At the rev-vdW-DF2+SOC level, tetragonal ZrAl2Mn3 (space group P4/mmm, #123) shows a calculated VBM–CBM gap of 0.00 eV. At the PET-MAD-S 1.6 (machine-learned potential) level, tetragonal CaPtN (space group P4_2/mmc, #131) (+3% equibiaxial strain in (110)) shows a cell volume per atom of 17.4 Å³ per atom. At the r2SCAN+SOC level, tetragonal Y3Ag2Al (space group P4/mmm, #123) shows an average DOS within approximately ±0.4 eV of the Fermi level of 0.595 states/eV per atom. According to PET-OMat-S (machine-learned potential), rhombohedral BaSrZnGa (space group R3m, #160) has a bulk modulus B of 19 GPa. At the MN12-SX level, lithium niobite (LiNbO2) shows a calculated E_g^dir of 2.535 eV. At the HSE06 level, orthorhombic TiSnS4 (space group P222_1, #17) shows a calculated E_g^dir of 2.722 eV. According to LAK, GaSnSb (space group P-3m1) (+3% uniaxial strain along [1-100], other dimensions held) has an average DOS within approximately ±0.2 eV of the Fermi level of 0.017 states/eV per atom. According to N12-SX, Ag2GaBO4 (space group I-4) (+1.5% biaxial strain in the (001) plane, other dimensions held) has a calculated VBM–CBM gap of 1.95 eV. At the r²SCAN level, tetragonal lithium metagallate (LiGaO2) (space group I-42d, #122) (remark: without LO-TO splitting) shows a maximum zone-center phonon frequency (no LO-TO splitting) of 708 cm^-1. At the r²SCAN level, tetragonal SrCu2O2 (space group I4_1/amd, #141) (-1.6% [110] uniaxial strain) shows a static ε_r of 13.2. At the B3PW91 level, orthorhombic In3Ga2AlSb6 (space group Pmm2, #25) shows a calculated E_g^dir of 0.902 eV. At the revTPSS level, cubic CsYRuH6 (space group F-43m, #216) shows a heat of formation of -0.15 eV/atom. According to TPSS, cubic InGeSb (space group P2_13, #198) (at the lattice parameters of AuGeSb) has an average DOS within approximately ±0.4 eV of the Fermi level of 0.540 states/eV per atom. At the PBEsol0 level, rhombohedral MgCd4SSe4 (space group R3m, #160) (at the lattice parameters of MgZn4SSe4) shows a calculated VBM–CBM gap of 2.78 eV. According to HSE06, trigonal Mg5ZnS2Te4 (space group P3m1, #156) has a calculated E_g^dir of 2.505 eV and a reciprocal of the direction-averaged inverse hole effective mass of 0.484 m₀. At the HSE06 level, tetragonal Rb2PdH2 (space group I4/mmm, #139) (at the lattice parameters of Cs2PdH2) shows a mean nearest-neighbor separation of 2.309 Å and a mean distance between the rubidium site and the 5 closest atoms of 3.221 Å. At the r²SCAN level, rhombohedral RbTlGe2Cl6 (space group R3, #146) (remark: doubtful: it relaxed to a cell whose proportions differ from the given one's by over 8%) shows a stiffness matrix element C13 of 6.28 GPa, a stiffness matrix element C33 of 8.45 GPa, a stiffness matrix element C44 of 5.19 GPa, a Poisson's ratio (Hill) of 0.378, an isotropic aggregate V_P of 1.810 km s⁻¹ and a S-wave velocity of the polycrystalline material of 0.801 km s⁻¹. According to GW (G0W0@r2SCAN), CsRbTlInTe2 (space group Pm) has a calculated VBM–CBM gap of 1.87 eV. At the PBEsol level, tetragonal LuRu2Ga2B (space group P4/mmm, #123) shows a cell volume per atom of 15.0 Å³ per atom. According to rMS-RPBEl, tetragonal MgYSn2 (space group P4/mmm, #123) has a heat of formation of -0.56 eV/atom. According to r2SCAN-L, BaPdTe (space group F-43m) has an electron band mass of 0.13 m₀. According to PBEsol, cubic MgRuCoSi (space group F-43m, #216) (remark: without LO-TO splitting) has a maximum zone-center phonon frequency (no LO-TO splitting) of 380 cm^-1. At the LDA level, TaO (space group Fm-3m) (remark: without LO-TO splitting) shows a maximum zone-center phonon frequency (no LO-TO splitting) of 181 cm^-1. At the PBEsol level, rutile titanium(IV) oxide (space group P4_2/mnm, #136) shows a cell volume per atom of 10.3 Å³ per atom. In experiments on it, the volume is 10.40 Å³/atom (diffraction).